With MACE-MPA-0 (machine-learned potential), we obtain for CrW3Cu4Al4 (I4mm) a V/N of 14.0 Å³/atom.
Calculations on CuIr2Ti (P4/mmm, no. 123) with PBEsol yield a resistivity ρ at 300 K of 24.1 uOhm cm.
Calculations on AgNi3 (Pmm2, no. 25) with MACE-MPA-0 (machine-learned potential) yield a V/N of 12.7 Å³/atom.
With r²SCAN, we obtain for Sr2AsI (R-3m, no. 166) (-1.5% [1-100] uniaxial strain) a V/N of 35.9 Å³/atom.
With r²SCAN, we obtain for LaSF (P-6m2, no. 187) a V/N of 19.9 Å³/atom. In the lab, LaSF (P4/nmm) shows a volume of 19.09 Å³/atom (diffraction).
With LDA+U, we obtain for VCs2F4 (I4/mmm, no. 139) a net magnetization of 0.00 Bohr magnetons per atom.
With MACE-MPA-0+D3(BJ) (machine-learned potential), we obtain for NaFeO6Br (P312) (remark: doubtful: it relaxed to a cell whose proportions differ from the given one's by over 8%) a bulk elastic modulus of 61 GPa.
Calculations on In6Rh (P4/mmm, no. 123) with PBEsol yield a heat of formation of -0.10 eV per atom.
Calculations on ZrGe2O6 (P-31m, no. 162) (shear strain of +4.5% between the [11-20] and [0001] directions) with HSE06+BSE yield a binding energy E_bind of the lowest momentum-direct exciton of 0.574 eV, a lowest dipole-allowed exciton energy of 4.835 eV and a n(589 nm) with excitonic effects of 2.144.
Calculations on r-BN ([11-20] axis strained by +2%, remaining dimensions unchanged) with LDA yield a strain energy of 9.697 meV per atom and a stress along the uniaxial loading direction (positive for tension) of 17.94 GPa.
With PET-MAD-S 1.6 (machine-learned potential), we obtain for CuAgV2 (P4mm, no. 99) a V/N of 13.9 Å³/atom.
With r²SCAN, we obtain for γ-TiAl (P4/mmm) an elastic Debye temperature θ_D of 584.2 K.
Calculations on CoGe (Pnma, no. 62) (-3% (010) biaxial strain, out-of-plane dimension fixed) with r²SCAN yield a near-Fermi-level density of states (DOS, window half-width ≈ 0.2 eV) of 0.731 states/eV per atom, a strain energy of 32.89 meV per atom and an average in-plane stress (tensile positive) of -14.65 GPa.
Calculations on CaB2C2 (Pnnm, no. 58) with OFR2 yield a V/N of 11.0 Å³/atom.
With evGW0@r2SCAN, we obtain for Zn4STe3 (Amm2) a calculated lowest direct bandgap of 1.690 eV.
Calculations on CaAs2 (P21/m, no. 11) with PBEsol yield a heat of formation of -0.75 eV per atom.
With r2SCAN+rVV10, we obtain for Mo4Se3 (R-3m) (on the lattice of Bi4Se3) a lowest q = 0 optical phonon frequency ν_opt (minus sign if imaginary) of -47.72 1/cm.
With PBEsol, we obtain for SnLa2SrO6 (R-3, no. 148) a hole conductivity effective mass (directional harmonic mean) of 1.187 m_0, a Hill shear modulus of 47.72 GPa, a polycrystalline Young's modulus (Hill) of 122.5 GPa, an elastic stiffness c11 of 203.2 GPa and an elastic stiffness c12 of 90.74 GPa.
Calculations on Mo2SSe2Te (Pm, no. 6) with HSE06+D3 yield a V/N of 20.7 Å³/atom.
Calculations on TiSSe (P3m1, no. 156) with r2SCAN+D3(BJ) yield a V/N of 20.7 Å³/atom.
With r2SCAN-L, we obtain for Ti2GeSSe5 (P3m1) a near-Fermi-level density of states (DOS, window half-width ≈ 0.2 eV) of 0.177 states/eV per atom.
With r2SCAN+SOC, we obtain for L12 FePd3 (Pm-3m) (at 7.5 GPa) a near-Fermi-level density of states (DOS, window half-width ≈ 0.2 eV) of 0.630 states/eV per atom, a largest atomic spin magnetic moment of 3.470 Bohr magnetons and a maximum absolute local orbital moment of 0.058 Bohr magnetons. Experimentally, FePd3 (AuCu3 type, Pm-3m) at ambient pressure has an ordered moment of 2.73 μB (for Fe, literature value, atomic order possibly incomplete).
With r2SCAN+D4, we obtain for Ga6AlSb7 (R3m) a hole conductivity effective mass (directional harmonic mean) of 0.074 m_0.
With optB88-vdW, we obtain for MoZnN2 (P63/mmc, no. 194) (remark: doubtful: it includes the strain energy of another functional's geometry) a heat of formation of -0.67 eV per atom.